At the DFT (r2SCAN) level, Rh₂V₃Ta₃ in R32 shows a unit-cell edge length a of 6.997 angstrom and a unit cell dimension c of 8.613 angstrom. At the DFT (PBEsol) level, a (010) film of NbPd2 (about 10 Å thick) shows a unit-cell edge length a of 2.801 angstrom, a lattice parameter b of 8.349 angstrom, a nearest-neighbor distance averaged over all atoms of 2.726 angstrom and a vertical height h between the lowest and highest atoms of 7.857 angstrom. At the DFT (r2SCAN) level, Fe substituting for Mn in YMnCrSi2 in I-4m2 (1 in 5) (remark: doubtful) shows a unit-cell edge length a of 3.976 angstrom, a unit cell dimension c of 10.50 angstrom, a mean dopant-site bond length (CN = 4) of 2.361 angstrom and a change in average atomic volume of -1.603 %. At the DFT (r2SCAN) level, Ga6Al2NP7 in Pm shows a unit-cell edge length a of 9.234 angstrom, a lattice parameter b of 3.785 angstrom and a unit cell dimension c of 9.256 angstrom. At the DFT (r2SCAN) level, Mg on the Ba site (Mg_{Ba}) (site 2 of 3) in Ta₂Ba₄O₉ in P6₃/m (1 in 8) shows a unit-cell edge length a of 5.964 angstrom, a unit cell dimension c of 15.62 angstrom, a mean dopant-site bond length (CN = 6) of 2.139 angstrom and a change in average atomic volume of -9.528 %. According to DFT (r2SCAN), Sn₂In₃Pd₃Cu₄ in Cm (remark: doubtful: the cells may differ in a second way, such as a distortion that only some of them made, so their differences needn't come from the stated change) has a unit-cell edge length a of 7.571 angstrom, a lattice parameter b of 4.371 angstrom and a unit cell dimension c of 13.94 angstrom. According to DFT (r2SCAN), Sr on the K site (Sr_{K}) in TlKCl₂ in P4/mmm (1 in 8) has a unit-cell edge length a of 5.442 angstrom, a unit cell dimension c of 3.739 angstrom, a mean dopant-site bond length (CN = 8) of 3.118 angstrom and a change in average atomic volume of 0.533 %. According to DFT (r2SCAN), Nb on the Hf site (Nb_{Hf}) in Hf₂BiNaO₆ in C2/m (1 in 6) has a unit-cell edge length a of 11.00 angstrom, a lattice parameter b of 5.719 angstrom, a unit cell dimension c of 5.458 angstrom, a mean dopant-site bond length (CN = 5) of 2.038 angstrom and a change in average atomic volume of -4.065 %. According to DFT (r2SCAN), D022 titanium trialuminide has a unit-cell edge length a of 11.47 angstrom and a unit cell dimension c of 8.557 angstrom. In the lab, it shows a = 3.854, c = 8.584 Å (diffraction). According to DFT (r2SCAN), PbNiNa₂O₄ in P2/m has a unit-cell edge length a of 5.441 angstrom, a lattice parameter b of 3.235 angstrom and a unit cell dimension c of 5.671 angstrom. At the DFT (r2SCAN) level, Co₂HfB₂ in I4/mmm shows a unit-cell edge length a of 3.437 angstrom, a unit cell dimension c of 8.468 angstrom, a volumetric mass density of 10.56 g/cc, a nearest-neighbor distance averaged over all atoms of 2.136 angstrom and a separation of the closest pair of atoms of 1.972 angstrom. At the DFT (r2SCAN) level, Cu₂₃CrPd₈ in P4/mmm shows a unit-cell edge length a of 7.369 angstrom and a unit cell dimension c of 7.355 angstrom. According to DFT (r2SCAN), Ag on the Cd site (Ag_{Cd}) in copper cadmium germanium selenide in Pc (1 in 4) has a unit-cell edge length a of 6.639 angstrom, a lattice parameter b of 6.986 angstrom, a unit cell dimension c of 10.33 angstrom, a mean dopant-site bond length (CN = 4) of 2.616 angstrom and a change in average atomic volume of -0.697 %. According to r2SCAN+rVV10, GaCrSe₃ in Cmc2₁ has a unit-cell edge length a of 3.772 angstrom, a lattice parameter b of 19.27 angstrom, a unit cell dimension c of 6.153 angstrom, a volumetric mass density of 5.327 g/cc, a nearest-neighbor distance averaged over all atoms of 2.416 angstrom and an average spacing between neighboring layers of 9.635 angstrom. According to DFT (PBEsol), BiScBa₂O₆ in R3̄ has a unit-cell edge length a of 5.904 angstrom and a unit cell dimension c of 14.43 angstrom. According to DFT (r2SCAN), Al on the Fe site (Al_{Fe}) (next to 8 Co and 6 Fe) in PtCo₅Fe₆ in P3̄m1 (1 in 18) has a unit-cell edge length a of 4.078 angstrom, a unit cell dimension c of 9.977 angstrom, a mean dopant-site bond length (CN = 14) of 2.657 angstrom and a change in average atomic volume of 0.235 %.